Simulation summary

At the LMBJ level, CrRuP (space group Pnma) (at 5 GPa) shows a largest spin moment on one atom of 2.615 μB.
At the PBEsol level, Co2 Fe3 Ni7 (space group C2) (+2% biaxial strain parallel to (001)) shows a longest distance from Ni to its first shell of neighbours of 2.528 Å and a strain normal to the (001) plane of -1.058 %.
At the HSE06 level, Mn2 Pb1 S6 (space group P-31m) (remark: not the ground state) shows a theoretical band gap of 0.00 eV.
According to PET-OMat-S (machine-learned potential), Ir1 Ni8 Ta2 (space group C2/m) (+1.5% biaxial strain parallel to (001)) has a volume of 12.5 Å³ per atom.
According to r²SCAN, Br2 O6 Sr1 (space group C2/c) (constrained to the BaO₆Br₂ lattice) has a theoretical smallest direct gap of 4.853 eV.
At the PBEsol+SOC level, Ga5 Pt1 U1 (space group P4/mmm) (remark: not the ground state; doubtful) shows a largest spin moment on one atom of 0.629 μB. As measured, it has an ordered moment of 0.25 μB (tetragonal, for U).
According to PBEsol+DMFT, HfFePd6 (space group P4/mmm) (-1.6% biaxial strain in the (001) plane) has a theoretical band gap of 0.00 eV.
At the HSE06 level, KTaO₃ (potassium tantalate) (space group Pm-3m) (optimized from Pm-3m input geometry) shows a bulk modulus of 213 GPa. In experiments on it, the bulk modulus is 230 GPa.
At the BLYP level, Sb2 Sn1 Sr2 (space group Immm) shows a density of states within about 0.2 eV of the Fermi level of 0.358 states/eV per atom.
According to SCAN, CsHS (cesium hydrosulfide) (space group P2₁/m) (constrained to the CsHSe lattice) has a hole mass (harmonic mean over directions) of 1.449 m_e.
At the TM level, Hf1 Mg1 Pt1 Zn1 (space group P4/nmm) shows a density of states within about 0.4 eV of the Fermi level of 0.404 states/eV per atom.
According to LDA, Cd₂GeO₄ (cadmium orthogermanate) (space group I4/mmm) has a median energy of the optical transitions of 7.112 eV.
According to LDA, Li7In (space group P-1) has a formation energy of -0.16 eV per atom.
At the r²SCAN level, monoclinic silver carbonate ([001] axis strained uniaxially by -1%) shows an electron effective mass of 0.72 electron masses.
At the optPBE-vdW level, Ba1 O6 Pb2 Zr1 (space group P4mm) shows an electron effective mass of 0.21 electron masses.
According to optPBE-vdW, Al2 Co4 Ge1 Si3 (space group Cm) (under 5 GPa) has a volume of 12.4 Å³ per atom.
At the r²SCAN level, MoAl5 (space group P6322) shows a density of states within about 0.4 eV of the Fermi level of 0.175 states/eV per atom and an energy relative to the P321 structure of -6.19 meV/atom.
At the PBEsol level, O2 P1 Ti3 (space group P-3m1) shows a density of states within about 0.2 eV of the Fermi level of 0.701 states/eV per atom.
At the r²SCAN level, P1 Si3 Ta4 (space group R-3m) shows a theoretical band gap of 0.00 eV.
At the r²SCAN level, AgCu2TiSe4 (space group I-42m) (on the lattice of AgCu2SnSe4) shows a mean distance to the nearest neighbour of 2.464 Å and a mean distance from the Ti site to its 4 nearest neighbours of 2.429 Å.
At the PBEsol level, Cd3 Se1 Sn2 Te4 (space group Cm) shows a volume of 34.4 Å³ per atom.
According to PET-OMat-S (machine-learned potential), Ga3TiSn2N2 (space group P3m1) has a volume of 20.9 Å³ per atom.
According to r2SCANh, F2 H18 N2 Pd1 Si6 (space group C2/m) has a theoretical band gap of 3.63 eV.
At the r²SCAN level, Ag4 Mg1 Ti1 (space group Cmmm) ([100] axis strained uniaxially by -1.5%) shows a theoretical band gap of 0.00 eV.
At the HISS level, Y3PdNiCuSi3 (space group P-6) (-1.2% biaxial strain in the (0001) plane) shows a density of states within about 0.2 eV of the Fermi level of 0.217 states/eV per atom, an energy relative to the unstrained cell of 2.509 meV/atom and a mean in-plane stress, positive in tension of -1.905 GPa.
According to r²SCAN, Ca3Nb2O8 (space group R-3m) has an electron effective mass of 0.48 electron masses.
At the HSE06 level, delafossite copper aluminum oxide (space group R-3m) ([0001] axis strained uniaxially by -2%) shows a volume of 9.9 Å³ per atom. As measured, unstrained CuAlO2 (R-3m) has a volume of 10.04 Å³/atom (diffraction).
According to PET-OMat-S (machine-learned potential), Cu4 Ti3 (space group I4/mmm) has a formation energy of -0.13 eV per atom. When Cu4 Ti3 (I4/mmm) is measured, the formation enthalpy is -68 kJ/mol, or -0.1 eV/atom (calorimetry).
At the HSE06+D3 level, C₂H₆Hg (space group P2₁/c) shows a lattice constant a of 7.407 Å, a lattice constant b of 7.862 Å, a lattice constant c of 7.907 Å, a density of 3.783 g/cm³, a mean distance to the nearest neighbour of 1.204 Å and a β of the conventional cell of 118.4 °.
At the rVV10 level, C₃H₆CrN₂O₆ (space group P2₁/m) shows a volume of 10.2 Å³ per atom.
According to PET-OMat-S (machine-learned potential), Ir1 Nb1 V4 (space group F-43m) has a shear modulus (Hill average) of 69.33 GPa, a Young's modulus (Hill average) of 186.5 GPa, an elastic constant C11 of 284.3 GPa, an elastic constant C12 of 158.1 GPa, an elastic constant C44 of 73.83 GPa and a Poisson's ratio (Hill average) of 0.345.
According to BLYP, SrPtO3 (space group Imma) (remark: doubtful: the gap is so narrow that the bands may be inverted) has an electron effective mass of 3.28 electron masses.